DFT results

Within PBEsol, NaGeP (space group R3m) (remark: without LO-TO splitting) is found to have a highest optical phonon frequency at Γ of 364 cm^-1. Within LDA, Mg2B (space group #164) is found to have an E_form of 0.00 eV atom⁻¹. Within r2SCAN, WMo (space group P42/mmc) is found to have a unit-cell parameter a of 5.027 Å, a unit-cell parameter c of 5.072 Å, a calculated density of 14.50 g cm⁻³ and a mean nearest-neighbor separation of 2.592 Å. Within r2SCAN, SnPtLaLi (space group #216) (in the LiScPtSn lattice) is found to have a calculated minimum direct band gap of 1.522 eV. In4P2AsSb (space group #82) was studied in PET-OMat-S (machine-learned potential), where its bulk modulus equals 49 GPa. Within HSE06, Hg2Cd2MgSe5 (space group #119) (-1.2% uniaxial strain parallel to [110]) is found to have an average Poisson strain of 0.497 %. Be4Si3CN8 (space group #5) (-2.4% uniaxial strain parallel to [001]) was studied in PBEsol, where its strain energy per atom equals 7.260 meV atom⁻¹ and its uniaxial stress (tension positive) equals -12.19 GPa. α-gallium(III) oxide was studied in HSEsol (remark: doubtful: it includes the strain energy of another functional's geometry), where its relative total energy (C2/m phase taken as zero) equals 16.24 meV atom⁻¹. BiLaBa2O6 (space group #12) (-1.5% uniaxial strain parallel to [010]) was studied in r2SCAN, where its lowest zone-center optical phonon frequency (negative if imaginary) equals 49.08 cm^-1. Within LDA, Ca2MgTe2S (space group Immm) is found to have a mh* (harmonic average over directions) of 0.642 m₀. InCuNi2 (space group #123) was studied in r2SCAN, where its calculated density equals 9.479 g cm⁻³, its mean nearest-neighbor separation equals 2.606 Å, its unit-cell parameter a equals 3.826 Å, its unit-cell parameter c equals 3.539 Å and its average distance from the Ni site to its 12 nearest neighbors equals 2.639 Å. In the lab, unstrained TiPd3 (Pm-3m) shows a volume of 13.94 Å³/atom (diffraction). L12 TiPd3 (space group Pm-3m) (-2% biaxial strain in the (001) plane) was studied in HSE06, where its atomic volume equals 14.4 Å3/atom. Within GW (G0W0 from HSE06), Sn2HfSiO6 (space group R3) (-3% biaxial strain in the (0001) plane) is found to have a calculated VBM–CBM gap of 3.32 eV. Within MS2, ScRbTe2 (space group #194) ((0001) plane strained biaxially by +1.6%) is found to have a strain energy per atom of 2.961 meV atom⁻¹ and a mean in-plane stress (negative in compression) of 0.954 GPa. Within rVV10, HfZrPtS6 (space group P3m1) (+0.75% biaxial strain in the (0001) plane) is found to have an atomic volume of 21.9 Å3/atom. Within LAK, CdMgTe2 (space group #115) is found to have an atomic volume of 36.1 Å3/atom.